Simulation summary

NbVO5 (P4/n, #85) was studied in r2SCAN+U+rVV10, where its κph,a (300 K, r2SCAN+U BTE) equals 6.36 W m⁻¹ K⁻¹, its lattice contribution to the thermal conductivity along b at 300 K (Peierls–Boltzmann equation, r2SCAN with a Hubbard U correction) equals 6.36 W m⁻¹ K⁻¹, its κL along c at 300 K (r2SCAN+U, phonon BTE) equals 3.98 W m⁻¹ K⁻¹, its four-phonon contribution to the total scattering rate of heat-carrying phonons at 300 K (BTE, r2SCAN+U) equals 8.3 %, its Λ50 (r2SCAN+U phonon BTE, 300 K) equals 23.4 nm and its r2SCAN+U BTE mean phonon thermal conductivity at 300 K neglecting phonon-isotope scattering equals 5.58 W m⁻¹ K⁻¹. Cu2HgSnTe2Se2 (C2, #5) (temperature: 300) was studied in HSE06 (remark: k-mesh untested), where its κph at 300 K along the most thermally conductive direction, from the BTE at the HSE06 level equals 2.32 W m⁻¹ K⁻¹, its average isotopically pure lattice thermal conductivity at 300 K (BTE, HSE06) equals 2.07 W m⁻¹ K⁻¹, its κL along a at 300 K (HSE06, BTE) equals 1.98 W m⁻¹ K⁻¹, its κph,b (300 K, HSE06 BTE) equals 2.23 W m⁻¹ K⁻¹ and its HSE06 lattice thermal conductivity κ_lat in the c direction at 300 K from the phonon Boltzmann equation equals 2.24 W m⁻¹ K⁻¹. LaCr3(BO3)4 (R32, #155) was studied in HSE06 (remark: without scattering by spins), where its κL along a at 300 K (HSE06, BTE) equals 8.82 W m⁻¹ K⁻¹, its κph,b (300 K, HSE06 BTE) equals 8.82 W m⁻¹ K⁻¹, its HSE06 lattice thermal conductivity κ_lat in the c direction at 300 K from the phonon Boltzmann equation equals 9.05 W m⁻¹ K⁻¹, its average isotopically pure lattice thermal conductivity at 300 K (BTE, HSE06) equals 8.96 W m⁻¹ K⁻¹ and its κph at 300 K along the most thermally conductive direction, from the BTE at the HSE06 level equals 9.05 W m⁻¹ K⁻¹. HgPt3O6 (Cmmm, #65) was studied in r2SCANh, where its theoretical bandgap equals 0.97 eV. CaZnSi2As4 (I-4, #82) was studied in HSE06, where its cell volume per atom equals 24.1 A^3/atom. Within r²SCAN, Sc5Se4 (I4/m, #87) (remark: the magnetic order is undecided) is found to have a net magnetization of 0.00 μB/atom. antiperovskite Fe3RhN was studied in r²SCAN, where its largest local moment equals 2.74 Bohr magnetons, its spontaneous magnetization equals 1.98 T, its magnitude of the spin polarization at the Fermi level equals 78 % and its energy change from FM to the most stable non-FM ordering equals 116 meV per magnetic atom. As measured, it has a net moment of 1.66 μB/atom (from the saturation magnetisation). Within G₀W₀@r2SCAN (with r2SCAN's spin-orbit coupling added), SiSeS (P21/c, #14) is found to have a theoretical spin-orbit-corrected G0W0 minimum direct gap of 4.50 eV and a theoretical minimum direct gap minus fundamental gap from G0W0 with spin-orbit coupling of 0.05 eV. The (001) surface of Hf2Ta2Rh (I4/mmm, #139) was studied in r²SCAN, where its γ_surf equals 2.02 J/m². Within Boltzmann equation in r2SCAN+U, CrP2O7 (P21/c, #14) (temperature: 300) (remark: without scattering by spins) is found to have an orientation-averaged phonon thermal conductivity at T = 300 K from r²SCAN+U Boltzmann transport calculations of 4.16 W m⁻¹ K⁻¹. Within r²SCAN, La3S4 (I-43d, #220) is found to have a net magnetization of 0.00 μB/atom. BaCuV2O7 (Pnma) was studied in r2SCAN+U (remark: the magnetic order is undecided), where its largest local moment equals 0.73 Bohr magnetons, its spontaneous magnetization equals 0.07 T and its energy change from FM to the most stable non-FM ordering equals 0.0 meV per magnetic atom. MAB phase Mn2AlB2 (double counting: fixed, kelvin: 600, wavelength: 532) was studied in r2SCAN+DMFT at 600 K with a fixed double counting, paramagnetic, from the conductivity under 0.5 eV, where its plasma energy ħω_p from σ1(ω) below 0.5 eV in dynamical mean-field theory equals 2.66 eV. Within isotropic Eliashberg theory in r2SCAN, Sc4ZnAl3 (Im-3m, #229) (spin-orbit: if heavy) is found to have an isotropic Migdal–Eliashberg critical temperature of 0.0 K. Within G₀W₀@r2SCAN, NbAu (Cmme, #67) is found to have a G0W0 electron lifetime at 2 eV of 8.0 fs, a G0W0 electron inelastic mean free path at 2 eV of 3.7 nm, a G0W0 electron inelastic mean free path at 5 eV of 1.1 nm, an inelastic lifetime τ of 2 eV holes in the G0W0 approximation of 6.8 fs and a hole λ_inel (2 eV, G₀W₀) of 2.4 nm. cubic BaFeO3 (Pm-3m, #221) was studied in r²SCAN, where its width of the transparency window above the lowest plasmon equals 0.00 eV, its hyperbolic bandwidth equals 0.00 eV, its CIE 1976 a,b chroma equals 11, its CIE L* equals 71, its color coordinate a* equals -3 and its yellowness (b*) equals -10. Within r²SCAN, ZnGaON (Pmc21, #26) is found to have a κL along the highest-κ direction at 300 K (r2SCAN, BTE) of 43.23 W m⁻¹ K⁻¹ and a r2SCAN isotope effect P = (κ_pure − κ_nat)/κ_nat on the lattice thermal conductivity at 300 K of 4.5 %. CuGa3As2Se2 (P-4m2) was studied in r2SCAN+rVV10, where its ρ_calc equals 5.46 g/cm^3, its energy above the convex hull of competing phases equals 10 meV/atom and its atomization energy per atom equals 3.58 eV/atom. YMg30NiO32 (P4/mmm, #123) was studied in r2SCAN+U, where its cell volume per atom equals 9.5 A^3/atom. Within r2SCAN+rVV10, HgCd2Te2Se (I-4m2, #119) is found to have a modulus of rigidity (G) of 14 GPa and an E of 37 GPa. Al2(CN2)3 (R-3c, #167) was studied in HSE06, where its κL along a at 300 K (HSE06, BTE) equals 11.45 W m⁻¹ K⁻¹, its κph,b (300 K, HSE06 BTE) equals 11.45 W m⁻¹ K⁻¹, its HSE06 lattice thermal conductivity κ_lat in the c direction at 300 K from the phonon Boltzmann equation equals 17.27 W m⁻¹ K⁻¹, its mean free path above which phonons carry half of the heat at 300 K (Boltzmann transport, HSE06) equals 28.2 nm, its average isotopically pure lattice thermal conductivity at 300 K (BTE, HSE06) equals 13.40 W m⁻¹ K⁻¹ and its 4-phonon scattering normalised by total scattering for heat-transporting modes at 300 K (phonon Boltzmann equation, HSE06 hybrid DFT) equals 15.0 %. Within time-dependent r2SCAN, Li2Ni5O9 (P1, #1) is found to have a main EELS peak energy (TDDFT) of 25.6 eV. LiZrGe (P4/nmm, #129) was studied in r2SCAN+D4, where its formation energy equals -0.67 eV/atom. RhSbS (P213) was studied in HSE06, where its HSE06 maximum zone-center phonon frequency without the non-analytical term correction equals 361 cm⁻¹, its HSE06-calculated scattering efficiency S of the strongest Raman band in the 150–450 cm⁻¹ region equals 4312.5 10⁻⁹ per cm and steradian, its HSE06-calculated total Raman efficiency S_tot in the 150–450 cm⁻¹ window without LO lines equals 10180.0 10⁻⁹ per cm and steradian, its area of the dominant Raman band in the 150–450 cm⁻¹ window normalised to the whole-spectrum area, from the HSE06 hybrid functional equals 34 % and its HSE06 frequency of the most intense Raman mode in the 150–450 cm⁻¹ range equals 201 cm⁻¹.